optB88-vdW run on zinc-blende Sn0.5Ge0.5, substitutional B on the Sn site (B_Sn), 1 in every 16 substituted (remark: doubtful) finished: density of states within about 0.4 eV of the Fermi level = 0.120 states/eV per atom
DFT-LDA run on Mo6InAs [Pm-3], neutral O interstitial (O_i), 32-atom simulation cell finished: density of states within about 0.4 eV of the Fermi level = 0.560 states/eV per atom
GGA-PBE run on bcc indium finished: density of states within about 0.4 eV of the Fermi level = 0.483 states/eV per atom, Drude plasma energy (mean over directions) = 9.899 eV, resistivity times mean free path, ρλ (mean over directions) = 7.504 10⁻¹⁶ Ω m²; vs lab value: In (I4/mmm): plasma energy 10.9 eV (unrestricted Drude plus two-Lorentz fit)
vdW-DF2 run on WZrSb2Cl2 [P-6m2], neutral W on the Sb site (W_Sb), 24-atom simulation cell finished: density of states within about 0.4 eV of the Fermi level = 0.293 states/eV per atom
GGA-PBE run on Li2AuGa [F-43m] finished: density of states within about 0.4 eV of the Fermi level = 0.295 states/eV per atom
MS2 run on TiCoSi [P-62m] finished: density of states within about 0.4 eV of the Fermi level = 0.649 states/eV per atom
optB86b-vdW run on ordered Sn0.375Si0.125Ge0.5 [P3m1], neutral Ge vacancy (V_Ge) (site 3 of 4), 32-atom simulation cell finished: density of states within about 0.4 eV of the Fermi level = 0.218 states/eV per atom
GGA-PBEsol run on CoNiSi4 [R-3m], substitutional Ir on the Ni site (Ir_Ni), 1 in every 4 substituted finished: density of states within about 0.4 eV of the Fermi level = 0.228 states/eV per atom
DFT-LDA run on Al5BN4P2 [P3m1], neutral Al on the P site (Al_P) (3-fold site), 36-atom simulation cell finished: density of states within about 0.4 eV of the Fermi level = 0.126 states/eV per atom
r²SCAN run on In2CO [P3m1], substitutional N on the O site (N_O), 1 in every 9 substituted finished: density of states within about 0.4 eV of the Fermi level = 0.159 states/eV per atom
GGA-PBE run on Ga5PN2As2 [Cm] finished: density of states within about 0.4 eV of the Fermi level = 0.091 states/eV per atom, energy of mixing from Ga5P3As2 and Ga5N3As2 in the R3m structure = 76.10 meV/atom
WC run on Nb3TiN4 [P-6m2] finished: density of states within about 0.4 eV of the Fermi level = 0.365 states/eV per atom